Calculated properties

Experiment gives NaVO3 (Cc) a volume of 13.74 Å³/atom (diffraction). Calculations on α-NaVO3 with PBEsol yield an atomic volume of 14.1 Å³/atom.
Measurements on YAu2 (I4/mmm) find a = 3.691, c = 8.959 Å (MoSi2 type). With HSE06+D3, we obtain for the Y-Au compound YAu2 (I4/mmm) a unit cell dimension a of 3.647 Å and a length of lattice vector c of 8.908 Å.
Experiment gives CuCrO2 (R-3m) a band gap of 3.2 eV. Calculations on delafossite CuCrO2 with revPBE+D3 yield a theoretical energy band gap of 1.36 eV.
When CoSi (P213) is measured, a = 4.447 Å (FeSi type (B20), X-ray diffraction). With PBEsol, we obtain for B20 CoSi a unit cell dimension a of 4.387 Å.
Measurements on SbSI (Pnma) find a smallest direct gap of 1.88 eV (paraelectric, along c, 298 K, E parallel to c, absorption edge). Calculations on paraelectric SbSI (Pnma) (on the r2SCAN+rVV10 structure) with CAM-B3LYP yield a theoretical smallest direct gap of 4.84 eV.
Calculations on θ-Fe4Al13 (C2/m) with r2SCAN yield an atomic volume of 14.1 Å³/atom.
With vdW-DF3-opt2, we obtain for BaB6 (Pm-3m) an elastic modulus C33 of 396 GPa, an elastic modulus C44 of 109 GPa and an elastic modulus C66 of 109 GPa.
Experimentally, CsSc(SeO3)2 (Pnma) has a volume of 17.12 Å³/atom (298 K, diffraction). With PBE0, we obtain for CsSc(SeO3)2 (Pnma) an atomic volume of 17.9 Å³/atom.
Calculations on BaY2CuO5 (Pnma) with RPBE (remark: in its own antiferromagnetic order) yield a net magnetization of 0.00 μB per atom.
With r2SCAN, we obtain for Ba2ZnV2O8 (barium zinc vanadium oxide) (P21/c) a theoretical smallest direct gap of 3.91 eV.
Measurements on Cd2GeO4 (Pnma) find a volume of 13.54 Å³/atom (diffraction). With vdW-DF3-opt2, we obtain for olivine Cd2GeO4 an atomic volume of 13.9 Å³/atom.
When Ba3MgNb2O9 (P-3m1) is measured, the static permittivity is 32 (microwave measurement). Calculations on 1:2 ordered perovskite Ba3MgNb2O9 with revPBE+D3 yield a static relative permittivity of 43.5.
Experiment gives AgIO3 (Pca21) a band gap of 3.4 eV (approximate value). With HSE06+D3, we obtain for AgIO3 (Pca21) a theoretical smallest direct gap of 4.06 eV.
Measurements on NiWO4 (P2/c) find a highest zone-centre phonon of 891 cm⁻¹ (wolframite, monoclinic, powder, Raman). Calculations on wolframite NiWO4 with HSE06+D3 (remark: D3 may have made this false; without LO-TO splitting) yield a maximum zone-center phonon frequency (no LO-TO splitting) of 927 cm^-1.
Experiment gives PbSe (Fm-3m) a zone-centre TO phonon of 44 cm⁻¹ (300 K). Calculations on rock-salt PbSe (Fm-3m) with HSE06 (remark: without LO-TO splitting) yield a maximum zone-center phonon frequency (no LO-TO splitting) of 28 cm^-1.
In experiments on MnS (rock salt, Fm-3m), the highest zone-centre phonon is 185 cm⁻¹ (infrared reflectance). With r2SCAN0, we obtain for beta-MnS (F-43m) (remark: without LO-TO splitting) a maximum zone-center phonon frequency (no LO-TO splitting) of 283 cm^-1.
When RbTiO(PO4) (Pna21) is measured, a = 12.995, b = 6.518, c = 10.582 Å (diffraction, on the paper's own axes). Calculations on KTP-type RbTiO(PO4) with revTPSS yield a unit cell dimension a of 13.046 Å, a unit-cell parameter b of 6.548 Å and a length of lattice vector c of 10.618 Å.
Calculations on KIn(TeO3)2 (Pnma) (on the r2SCAN structure) with B3LYP yield a theoretical smallest direct gap of 4.55 eV.
Experiment gives NaYbS2 (R-3m) a saturation moment per atom of 0.4 μB (in a saturating field, in the basal plane, high-field magnetization). With vdW-DF-cx, we obtain for NaYbS2 (R-3m) (remark: in its own antiferromagnetic order) a net magnetization of 0.00 μB per atom.
With r2SCAN, we obtain for Pb5S2I6 (C2/m) an E_f of -0.73 eV atom⁻¹.
When Co2TiAl (Fm-3m) is measured, the formation enthalpy is -220 kJ/mol (powder, 298 K, high-temperature direct synthesis calorimetry). With r2SCAN, we obtain for L21 Co2TiAl an E_f of -0.60 eV atom⁻¹.
Calculations on double hexagonal close-packed La with vdW-DF-cx yield a net magnetization of 0.00 μB per atom.
Measurements on La4Cu6MnS10 (P-1) find a volume of 19.36 Å³/atom (diffraction). Calculations on La4Cu6MnS10 (lanthanum copper manganese sulfide) (P-1) with HSEsol yield an atomic volume of 18.8 Å³/atom.
With HSEsol, we obtain for antifluorite Li2Se (Fm-3m) a theoretical smallest direct gap of 4.37 eV.